DFT results

Calculations on vacancy-ordered double perovskite K₂TiCl₆ with PET-MAD-S 1.6 (machine-learned potential) yield a volume of 26.3 Å³/atom. Experimentally, it has a volume of 26.08 Å³/atom (diffraction). With HSE06@PBE, we obtain for the (11-20) surface of Pb2SnS2Se (space group P3m1) (8.5 Å film) an electron affinity of 3.24 eV. Calculations on the (100) face of tetragonal PdF₂ (4.8 Å film) with vdW-DF-cx yield a work function of 6.51 eV. Calculations on Lu₂TaNbO₈ (space group #3) with MACE-MPA-0 (machine-learned potential) yield a volume of 12.7 Å³/atom. With PBE+D3, we obtain for ZnSnBr₆ (space group #146) a shear modulus (Hill average) of 9.69 GPa, a Young's modulus (Hill average) of 24.71 GPa, an elastic constant C11 of 42.97 GPa, an elastic constant C12 of 17.88 GPa and an elastic constant C13 of 6.10 GPa. With GGA-PBEsol, we obtain for Sb substituting for Sn in Heusler Ni2MnSn (space group Fm-3m) (25% Sb) a lattice constant a of 5.963 Å, a mean distance from the doped site to its 8 nearest neighbours of 2.562 Å and a change in volume per atom of 0.041 %. With GFN1-xTB (tight binding), we obtain for a chlorine-on-sulfur substitution (next to 3 Nb) in NbMoS₄ (space group #187) (1 in 16) a density of states within about 0.4 eV of the Fermi level of 0.402 states/eV per atom. With GGA-PBEsol, we obtain for MnFe₂Co (space group #156) a volume of 9.9 Å³/atom.